Calculated properties

When CdZnTe2 (space group #156) (uniaxial [11-20] strain of -2.25%) is calculated with PET-OMat-S (machine-learned potential), the E_strain is 2.293 meV atom⁻¹ and the σ_uniaxial (tensile > 0) is -1.003 GPa.

We ran PET-OMat-S (machine-learned potential) on Ru4WTaTi2 (space group #123) and found that its K_0 is 232 GPa.

When Co7Fe (space group #123) is calculated with EAM (force field), the volume per atom is 11 Å³ per atom.

We ran DFT (PBEsol) on CoZrSi4 (space group #38) (lattice fixed to that of ZrPtSi4) and found that its DOS within ~0.2 eV of E_F is 0.616 states/eV per atom.

When Zn2SSe (space group #115) (biaxially strained by +2.25% in the (001) plane) is calculated with LAK, the E_strain is 4.299 meV atom⁻¹ and the mean biaxial stress (tension positive) is 1.559 GPa.

When AlGaP2 (space group #115) is calculated with DFT (PBE) (remark: doubtful), the m_e* is 0.48 m_e.

When rock-salt InN (space group #225) (uniaxial [001] strain of +0.8%) is calculated with MACE-MPA-0 (machine-learned potential), the volume per atom is 13 Å³ per atom. In experiments on unstrained InN (P63mc), the volume is 15.39 Å³/atom (diffraction).

When wurtzite SiGe (space group #186) (uniaxial [0001] strain of -2.4%) is calculated with DFT (PBE), the mean lateral strain ε_lat is 0.329 %.